Computed values

CsLuZnF6 (space group P312), constrained to the CsScZnF6 lattice
functional: HSE06+BSE
remark: doubtful
lowest direct exciton binding energy: 3.238 eV
energy of the lowest optically active exciton: 4.911 eV
refractive index at λ = 589 nm from the Bethe–Salpeter equation: 1.525

Sr2Cu3O5 (space group Immm), -0.75% (001) biaxial strain
functional: PET-MAD-S 1.6 (machine-learned potential)
strain energy E_s: 0.961 meV atom⁻¹
⟨σ_∥⟩ (tension positive): -1.708 GPa

Ti8InC4 (space group I4/m)
functional: PET-OMAD-S (machine-learned potential)
remark: without LO-TO splitting
highest-frequency Γ mode without LO–TO splitting: 678 cm-1

MnCoSn (space group I4mm)
functional: HISS
calculated E_gap: 0.00 eV

C7H8Se (space group P2_1), P = 1 GPa
functional: DFT-LDA
calculated E_gap: 2.73 eV

L12 ErPt3
functional: PET-OMat-S (machine-learned potential)
longitudinal wave velocity of the polycrystalline aggregate: 3.840 km s⁻¹
S-wave velocity of the polycrystalline material: 1.982 km s⁻¹
Debye temperature from elastic constants: 256.0 K

Hf4CP (space group I4_1md)
functional: r2SCAN+rVV10
ΔH_f: -0.77 eV atom⁻¹

C4H5N3Te (space group P-1)
functional: SOGGA11
m_h* (harmonic average over directions): 3.079 mₑ

magnesium titanium trioxide (space group I4/m)
functional: rigid-ion Morse (force field)
cell volume per atom: 14.8 Å3/atom
experimental value: MgTiO3 (R-3): volume = 10.26 Å³/atom (diffraction)

SrMg2O3 (space group Immm)
functional: MACE-MPA-0 (machine-learned potential)
ΔH_f: -2.79 eV atom⁻¹

AuAsSe (space group P21/m), at 6 GPa
functional: HSE06 hybrid DFT
remark: doubtful
electronic density of states near the Fermi level (within about 0.2 eV): 0.278 states/eV per atom

Sc4IrCo (space group P4/mmm)
functional: DFT-LDA
remark: doubtful: it includes the strain energy of another functional's geometry
ΔH_f: -0.46 eV atom⁻¹

Y2CoCuO6 (space group R-3)
functional: DFT (PBEsol)
largest atomic spin magnetic moment: 0.749 μB

V2ReS6 (space group Cm), uniaxial [010] strain of +1.5%
functional: r2SCAN+D3(BJ)
d_max from V to its first coordination shell: 2.347 angstrom
mean lateral strain ε_lat: -0.334 %

Pb3Te2Br2 (space group C2/m), +1.5% (001) biaxial strain
functional: r2SCAN meta-GGA
median optical excitation energy: 3.334 eV
strain energy E_s: 2.542 meV atom⁻¹
⟨σ_∥⟩ (tension positive): 0.725 GPa

Sr2CuN2O8 (space group C2/m)
functional: AM05
remark: doubtful: it includes the strain energy of another functional's geometry
ΔH_f: -1.24 eV atom⁻¹

Ti2Mo8AlNi (space group P-1), P = 6 GPa
functional: HISS
calculated E_gap: 0.00 eV

V4MoSi3 (space group I4/mcm), constrained to the Nb4MoSi3 lattice
functional: r2SCAN meta-GGA
mean nearest-neighbor separation: 2.597 angstrom
⟨d_NN⟩ (V site, 15-fold coordination): 2.966 angstrom

Ga2B4AsSb5 (space group Pmm2)
functional: DFT (PBEsol)
S-wave velocity of the polycrystalline material: 3.127 km s⁻¹
Debye temperature from elastic constants: 378.1 K

NaTi2Cl6 (space group P-31m)
functional: SCAN
largest atomic spin magnetic moment: 1.267 μB

SiGe (space group P63mc)
functional: r2SCAN meta-GGA
Debye temperature from elastic constants: 476.2 K

RbCeS2 (space group R-3m), +2.25% shear strain between [11-20] and [0001]
functional: DFT (PBEsol)
net spin moment: 0.25 Bohr magnetons per atom

TaWMo2C4 (space group P3m1)
functional: DFT-LDA
electronic density of states near the Fermi level (within about 0.2 eV): 0.349 states/eV per atom

RhCoRu2Ni2 (space group Cm), P = 4 GPa
functional: DFT (PBEsol)
electronic density of states near the Fermi level (within about 0.4 eV): 1.417 states/eV per atom
spin polarization P close to the Fermi level: -6.82 %
largest atomic spin magnetic moment: 1.313 μB

BaPbTa2O6 (space group P4/mmm)
functional: MS2
electronic density of states near the Fermi level (within about 0.2 eV): 0.341 states/eV per atom

Gd3Te2F4 (space group I4/mmm)
functional: DFT (PBEsol)
minimum optical phonon frequency ω_min at the Γ point (imaginary modes negative): 35.39 cm-1

ZrCo5 (space group F-43m)
functional: PET-OMat-S (machine-learned potential)
Hill shear modulus: 58.06 GPa
isotropic Young's modulus in the Voigt–Reuss–Hill (VRH) scheme: 155.3 GPa
single-crystal elastic constant C11: 225.4 GPa
single-crystal elastic constant C12: 126.1 GPa
single-crystal elastic constant C44: 64.44 GPa
Poisson's ratio (Hill): 0.337

Pd4Sn2BiSb (space group F222)
functional: DFT (PBEsol)
ΔH_f: -0.23 eV atom⁻¹

ZnTiGa2 (space group P4/mmm)
functional: TM
calculated E_gap: 0.00 eV

CaAgTeI (space group R-3m)
functional: rMS-RPBEl
calculated E_gap: 2.18 eV

LaFCl2 (space group P6_3/mmc), +0.8% (0001) biaxial strain
functional: HSE12s
calculated smallest direct gap: 6.107 eV

Ti2Au2AlIn (space group P-4m2)
functional: r2SCAN+rVV10
m_h* (harmonic average over directions): 1.313 mₑ